First-principles data

formula & symmetry & system & theory & bulk modulus [GPa] & observed \\
\hline
ordered W$_{0.5}$Mo$_{0.5}$Al$_5$ & P312 & - & PET-OMat-S (machine-learned potential) & 143 & - \\
BiSbSe$_2$Te & R3m & - & DFT-LDA & 47 & BiSbSe2Te (alloy, R-3m): bulk modulus 46.5 GPa (high-pressure X-ray diffraction) \\
Al$_3$Co & Pm-3m & - & GGA-PBE & 125 & - \\
VNbSi$_2$ & R-3m & - & PET-OMat-S (machine-learned potential) & 152 & - \\
hafnia & P4$_2$/nmc & - & GGA-PBEsol & 202 & HfO2 (PbCl2 type, Pnma): bulk modulus 340 GPa \\
Na2AgAl3O6 & C2/c & - & MACE-MPA-0 (machine-learned potential) & 144 & - \\
Pd2PtNiGe2 & P-6m2 & - & PET-OMat-S (machine-learned potential) & 161 & - \\
rhombohedral graphite (carbon) & - & started as R-3m (form 2) & GFN1-xTB (tight binding) & 181 & C (cubic, Fd-3m): bulk modulus 442 GPa (298 K) \\